Calculated properties

TaRu3Ge2 [P4/mmm], -0.8% uniaxial strain along [001]
functional: PBEsol
density of electronic states g(E) within roughly 0.2 eV on either side of the Fermi level: 0.561 states/eV per atom
stress along the uniaxial loading direction (positive for tension): -1.733 GPa

InGaSeS [Pm, no. 6]
functional: PBEsol
remark: doubtful
total (electronic + ionic) dielectric constant: 16.9

NiAuIn4 [P4/mmm]
functional: r²SCAN+rVV10
density of electronic states g(E) within roughly 0.2 eV on either side of the Fermi level: 0.344 states/eV per atom

K2Ca2PAs [P4mm, no. 99]
functional: PET-OMat-S (machine-learned potential)
G_Hill: 10.66 GPa
Hill-averaged Young's modulus: 27.62 GPa
c11: 45.45 GPa
c12: 4.52 GPa
c13: 16.25 GPa
c33: 37.98 GPa

GaBNAs [P-6m2, no. 187]
functional: HSE06+D3
lattice parameter along the a axis: 3.267 Å
cell length c: 7.207 Å
crystallographic density Dx: 4.224 g/cm3
⟨dNN⟩: 1.886 Å
minimum first-shell distance around B: 1.886 Å
longest B bond length in the first coordination shell: 1.886 Å

Ru3Cu2Ag [P3m1, no. 156]
functional: PBEsol
net spin moment: 0.04 Bohr magnetons per atom

CoNiP [P4/nmm, no. 129]
functional: MACE-MPA-0 (machine-learned potential)
cell volume per atom: 11.2 Å^3/atom

SnPbSeTe [Pmn2_1, no. 31]
functional: HSE06
calculated VBM–CBM gap: 0.98 eV

Li2PtS2 [Cmc21]
functional: HSE06
calculated VBM–CBM gap: 2.05 eV

L12 Ni3Al
functional: r²SCAN+rVV10
density of electronic states g(E) within roughly 0.2 eV on either side of the Fermi level: 0.580 states/eV per atom
average Fermi velocity: 3.109 10⁵ m/s
spin polarization around the Fermi energy: -63.73 %
largest on-site spin moment: 0.329 Bohr magnetons
lab value: ordered moment 0.075 μB (cubic Cu3Au type (L1_2), for Ni, magnetisation)

Nb2MoAl [P4_2/mmc, no. 131]
functional: PBEsol
crystallographic density Dx: 7.885 g/cm3
⟨dNN⟩: 2.582 Å
lattice parameter along the a axis: 5.056 Å
cell length c: 5.086 Å
avg. NN distance at the Nb site (14 neighbors): 2.947 Å

MgAg2SnSe4 [P-42m, no. 111], ε_[001] = +1.5%, uniaxial
functional: HSE06
calculated minimum direct band gap: 0.983 eV
strain energy: 0.547 meV per atom
stress along the uniaxial loading direction (positive for tension): 0.432 GPa